DFT results

Task: estimate the HSE06+D3(BJ) result for V3S5Se (P3m1, #156).
Answer: net magnetization 0.33 μB per atom

Q: What does LC-ωPBE give for NaLi2MoF6 (R-3, #148) (+3% [0001] uniaxial strain, lateral dimensions fixed)?
A: The net magnetization is 0.30 μB per atom.

Q: What does r2SCAN give for Ti4MoCu3 (P4/mmm, #123) (fixed Ti4MoRu3 cell)?
A: The net magnetization is 0.29 μB per atom.

Task: estimate the PBEsol+SOC result for Ir2RhCo2 (Cmcm, #63).
Answer: net magnetization 0.42 μB per atom

Q: What does TPSS give for MnAl (Pm-3m, #221) (under biaxial strain of +2% in the (111) plane)?
A: The net magnetization is 1.59 μB per atom.

Q: What does LDA (VWN) give for MnZnO2 (P-4m2, #115)?
A: The net magnetization is 1.24 μB per atom.

Task: estimate the r2SCAN result for Co6ZnGaSn4 (P6/mmm, #191).
Answer: net magnetization 0.60 μB per atom

Task: estimate the HSE06 result for hexagonal Fe3Sn (sheared by +3.6% between the [11-20] and [0001] axes).
Answer: net magnetization 2.18 μB per atom
When unstrained Fe3Sn (P63/mmc) is measured, the saturation moment per atom is 1.7 μB (single crystal, 2 K, SQUID magnetometry).

Task: estimate the optPBE-vdW result for PbNi2Sn2O7 (I4/mmm, #139) (fixed BaNi2Sn2O7 cell).
Answer: net magnetization 0.33 μB per atom

Q: What does LAK give for WVSe2Te2 (P3m1, #156)?
A: The net magnetization is 0.16 μB per atom.

Q: What does AM05 give for LuMn2Ge2 (Fmmm)?
A: The net magnetization is 0.75 μB per atom.

Task: estimate the PBEsol result for V3Mn6AlGa2 (Immm, #71) (remark: doubtful).
Answer: net magnetization 0.49 μB per atom

Task: estimate the r2SCAN result for VO3 (R-3m, #166) (remark: doubtful).
Answer: net magnetization 0.25 μB per atom

Q: What does WC give for GdLaO2 (C2/m)?
A: The net magnetization is 1.70 μB per atom.

Task: estimate the AM05 result for rhombohedral LaFeO3 (under biaxial strain of -1.2% in the (0001) plane).
Answer: net magnetization 0.68 μB per atom
In experiments on unstrained LaFeO3 (orthorhombic perovskite, Pnma), the saturation moment per atom is 0.0088 μB (single crystal, in a saturating field, weak ferromagnetic moment of canted antiferromagnet).

Task: estimate the rev-vdW-DF2 result for Cr2Ni5Pt (I4/mmm, #139) (remark: doubtful).
Answer: net magnetization 0.55 μB per atom

Q: What does optB86b-vdW give for ScCo2Sn (Fm-3m, #225)?
A: The net magnetization is 0.26 μB per atom.
Experiment gives ScCo2Sn (Fm-3m) a saturation moment per atom of 0.255 μB (at 4.2 or 5 K).

Task: estimate the HISS result for Sr2MnI6 (P-31m, #162).
Answer: net magnetization 0.56 μB per atom

Task: estimate the mTASK result for ScFeB2O6 (R-3, #148) (remark: not the ground state).
Answer: net magnetization 0.50 μB per atom

Task: estimate the LDA result for MgMn2O3 (Immm, #71) (remark: not the ground state).
Answer: net magnetization 1.64 μB per atom

Q: What does HSE06 give for MnFe2Ga (Fm-3m, #225) (fixed MnFe2Si cell)?
A: The net magnetization is 2.38 μB per atom.

Task: estimate the r2SCAN result for Cs2NiPdCoS4 (C2/m).
Answer: net magnetization 0.11 μB per atom

Task: estimate the r2SCAN result for NiPt3Co4 (C222, #21).
Answer: net magnetization 1.23 μB per atom

Q: What does r2SCAN give for MgFeNi2C (P4/mmm) (-1.5% uniaxial strain along [100], other dimensions held)?
A: The net magnetization is 0.38 μB per atom.

Q: What does r2SCAN give for L12 MnPt3 (Pm-3m) (+2% biaxial strain in the (111) plane, other dimensions held)?
A: The net magnetization is 1.18 μB per atom.
In the lab, unstrained MnPt3 (Cu3Au type, Pm-3m) shows a saturation moment per atom of 1.01 μB (0 K, ordered state).

Task: estimate the PBEsol result for ZrWCoSi2 (F222, #22).
Answer: net magnetization 0.23 μB per atom

Task: estimate the r2SCAN+SOC result for L12 Mn3Ge (Pm-3m) (-2.4% uniaxial strain along [001]).
Answer: net magnetization 2.34 μB per atom
Experiment gives unstrained Mn3Ge (D0_22, I4/mmm) a saturation moment per atom of 0.23 μB (298 K, composition Mn3.4Ge).

Task: estimate the r2SCAN result for NiCrF6 (R-3).
Answer: net magnetization 0.00 μB per atom

Q: What does PBEsol give for LaMn2GeSi (I4mm, #107)?
A: The net magnetization is 0.70 μB per atom.

Task: estimate the BLYP result for NiFe3 (Pmmm, #47).
Answer: net magnetization 2.04 μB per atom

Task: estimate the r2SCAN result for Ti3Mg2 (R-3m, #166) (under biaxial strain of -1.6% in the (0001) plane).
Answer: net magnetization 0.42 μB per atom

Task: estimate the r2SCAN+rVV10 result for ZrFe4Pd (F-43m, #216).
Answer: net magnetization 1.60 μB per atom